rutile-type manganese(II) fluoride was studied in AM05, where its theoretical largest spacing between adjacent energy levels near the Fermi level equals 2.108 eV and its theoretical HOMO-LUMO energy gap ΔE_HL equals 2.108 eV. When MnF2 (P42/mnm) is measured, the band gap is 9.0 eV (rutile).
A sheet of HfPt2S6 in P-31m (1 layer) was studied in SCAN, where its electron effective mass m* equals 1.03 m_e.
Within MACE-MPA-0+D3(BJ) (machine-learned potential), SiGeCO₂ in C222₁ is found to have a formation energy from the elements of -1.24 eV per atom.
Within PBE+D3(BJ), silver fluorosulfate (AgSO₃F) in C2/m is found to have a formation energy from the elements of -1.19 eV per atom.
Within PBEsol, AlB2-type zirconium diboride is found to have a density of electronic states g(E) within roughly 0.4 eV on either side of the Fermi level of 0.096 states/eV per atom.
Within r2SCAN, Ga2Al3As3Sb2 in Cm is found to have a theoretical HOMO-LUMO energy gap ΔE_HL of 0.021 eV.
A Ge-on-Ga substitution (next to 4 Bi) in InGa₂SbBi₂ in P3m1 (1 out of 8) was studied in r2SCAN, where its substitutional energy equals 0.80 eV.
MnW₃ in R-3m was studied in LDA, where its unit-cell parameter a equals 8.626 Å, its cell length c equals 2.667 Å, its calculated density equals 17.58 g cm⁻³, its mean distance to the closest neighbouring atom equals 2.644 Å and its shortest nearest-neighbor distance equals 2.644 Å.
A neutral vacancy in alpha-titanium (36-site supercell) was studied in PBE, where its density of electronic states g(E) within roughly 0.4 eV on either side of the Fermi level equals 1.301 states/eV per atom.
The (0001) surface of rhombohedral Bi in R-3m (7.8 Å film) was studied in r2SCAN (remark: doubtful), where its work function φ equals 4.19 eV. In experiments on Bi (R-3m), the work function is 4.22 eV (relatively uncertain, photoemission).
An isolated sheet of Sn₃S₂Se₄ in R3 (2-layer-thick film) was studied in r²SCAN+rVV10 (remark: doubtful), where its conduction band minimum below the vacuum level equals 5.42 eV.
The (10-10) surface of w-boron nitride (6.6 Å slab) was studied in PBE, where its theoretical E_gap equals 4.43 eV. As measured, bulk BN (P63/mmc) has an optical gap of 5.96 eV (luminescence excitation).
Within PBE+D3(BJ), a sheet of Sb4S3Te3 in Cm (3 layers) is found to have a theoretical E_gap of 0.00 eV.
Within AM05, a neutral H interstitial in Li4Sr in P63/mmc (30-atom cell, Li-rich) (remark: doubtful: it includes the strain energy of another functional's geometry) is found to have a formation enthalpy of -0.58 eV.
Within PBEsol, the (001) surface of AlSc₂N₃ in I4/mmm (6.5 Å slab) is found to have a conduction band minimum below the vacuum level of 2.38 eV.
Zn₂CdMgSe₂S₂ in Cm was studied in PBE, where its orientationally averaged effective hole mass (harmonic average) equals 0.375 m_e.